{"compound": "rhombohedral PtHgIn", "space_group": "R3m", "method": "r²SCAN", "volume per atom [Å3/atom]": 22.2}
{"compound": "monoclinic ZrTi3O8", "space_group": "P2/m", "system": "ε_biax = -3% in the (010) plane", "method": "r²SCAN", "volume per atom [Å3/atom]": 10.6}
{"compound": "alpha-Ti", "lab value": "volume = 17.66 Å³/atom (diffraction)", "method": "EAM (force field)", "volume per atom [Å3/atom]": 17.9}
{"compound": "orthorhombic CuAlSSe", "space_group": "Pmm2", "method": "PET-MAD-S 1.6 (machine-learned potential)", "volume per atom [Å3/atom]": 19.9}
{"compound": "hexagonal GaN", "space_group": "P63/mmc", "system": "external pressure of 10 GPa", "lab value": "GaN (P63mc) at ambient pressure: volume = 11.52 Å³/atom (diffraction)", "method": "GGA-PBEsol", "volume per atom [Å3/atom]": 10.6}
{"compound": "orthorhombic LaYRu6Si4", "space_group": "Pmmm", "method": "PET-OMat-S (machine-learned potential)", "volume per atom [Å3/atom]": 16.5}
{"compound": "CoGe", "space_group": "F-43m", "method": "SevenNet-0 (machine-learned potential)", "volume per atom [Å3/atom]": 18.8}
{"compound": "CsCl-type RhMg", "lab value": "volume = 14.88 Å³/atom (diffraction)", "method": "vdW-DF-C09", "volume per atom [Å3/atom]": 14.8}
{"compound": "monoclinic Ti6TaVC4", "space_group": "Cm", "system": "external pressure of 9 GPa", "method": "SevenNet-0 (machine-learned potential)", "volume per atom [Å3/atom]": 12.4}
{"compound": "tetragonal NaMgSb", "space_group": "P4/nmm", "lab value": "volume = 27.57 Å³/atom (diffraction)", "method": "WC", "volume per atom [Å3/atom]": 27.1}
{"compound": "ScTaCl8", "space_group": "P2", "method": "PBE+D3(BJ)", "volume per atom [Å3/atom]": 26.6}
{"compound": "Ba2TiPbO6", "space_group": "Fm-3m", "method": "MACE-MPA-0 (machine-learned potential)", "volume per atom [Å3/atom]": 14.6}
{"compound": "monoclinic GaAl3P2As2", "space_group": "Pm", "system": "ε_biax = +2% in the (001) plane", "method": "PET-OMat-S (machine-learned potential)", "volume per atom [Å3/atom]": 22.8}
{"compound": "Cs2Pb2Cl3Br3", "space_group": "Cm", "system": "+0.8% biaxial strain in the (100) plane", "method": "DFT-LDA", "volume per atom [Å3/atom]": 36.7}
{"compound": "cubic TcN", "space_group": "Pm-3m", "method": "GGA-PBE", "volume per atom [Å3/atom]": 10.9}
{"compound": "Bi3Sb", "space_group": "Pm", "method": "DFT-LDA", "volume per atom [Å3/atom]": 33.2}
{"compound": "B2NP", "space_group": "P-3m1", "method": "rVV10", "volume per atom [Å3/atom]": 11.0}
{"compound": "orthorhombic MoCo2B4", "space_group": "Immm", "system": "-3% strain applied along the [001] axis", "lab value": "unstrained MoCo2B4 (Immm): volume = 8.34 Å³/atom (diffraction)", "method": "PET-OMat-S (machine-learned potential)", "volume per atom [Å3/atom]": 8.1}
{"compound": "In4NSb3", "space_group": "Amm2", "method": "DFT-LDA", "volume per atom [Å3/atom]": 28.0}
{"compound": "rhombohedral NiAl2B6", "space_group": "R-3m", "method": "r²SCAN", "volume per atom [Å3/atom]": 8.2}
{"compound": "rhombohedral Re3O4", "space_group": "R-3m", "system": "external pressure of 6 GPa", "method": "MACE-MPA-0 (machine-learned potential)", "volume per atom [Å3/atom]": 10.2}
{"compound": "LaTiO3", "space_group": "P3m1", "lab value": "LaTiO3 (Pm-3m): volume = 12.05 Å³/atom (diffraction)", "method": "SevenNet-l3i5 (machine-learned potential)", "remark": "doubtful: it relaxed to a cell whose proportions differ from the given one's by over 8%", "volume per atom [Å3/atom]": 13.9}
{"compound": "WMoSe2Te2", "space_group": "P3m1", "system": "-0.75% uniaxial strain along [11-20]", "method": "rev-vdW-DF2", "volume per atom [Å3/atom]": 22.8}
{"compound": "orthorhombic TiNiSi", "space_group": "Pnma", "system": "-1.5% biaxial strain in the (010) plane", "lab value": "unstrained TiNiSi (Pnma): volume = 13.19 Å³/atom (diffraction)", "method": "SevenNet-l3i5 (machine-learned potential)", "volume per atom [Å3/atom]": 13.1}
{"compound": "trigonal Zr2InS3", "space_group": "P-3m1", "system": "external pressure of 0.5 GPa", "method": "MACE-MPA-0 (machine-learned potential)", "volume per atom [Å3/atom]": 21.0}
{"compound": "rhombohedral Al2S3", "space_group": "R-3c", "method": "PET-OMat-S (machine-learned potential)", "volume per atom [Å3/atom]": 17.5}
{"compound": "rhombohedral InGa4P3As2", "space_group": "R3m", "method": "MACE-MPA-0+D3(BJ) (machine-learned potential)", "volume per atom [Å3/atom]": 22.4}
{"compound": "rhombohedral HfSiC2", "space_group": "R3m", "method": "SevenNet-l3i5 (machine-learned potential)", "volume per atom [Å3/atom]": 13.6}
{"compound": "trigonal Bi4Sb2Te5Se", "space_group": "P3m1", "system": "ε_biax = +2% in the (0001) plane", "method": "SevenNet-0+D3(BJ) (machine-learned potential)", "volume per atom [Å3/atom]": 32.6}
{"compound": "tetragonal LaLuAl2O6", "space_group": "I-42m", "method": "MACE-MPA-0+D3(BJ) (machine-learned potential)", "volume per atom [Å3/atom]": 10.4}
{"compound": "bulk Janus 2H-MoSSe", "method": "r2SCAN+D3(BJ)", "volume per atom [Å3/atom]": 19.1}
{"compound": "rhombohedral BaAl2ZrO6", "space_group": "R32", "method": "rigid-ion Morse (force field)", "volume per atom [Å3/atom]": 10.9}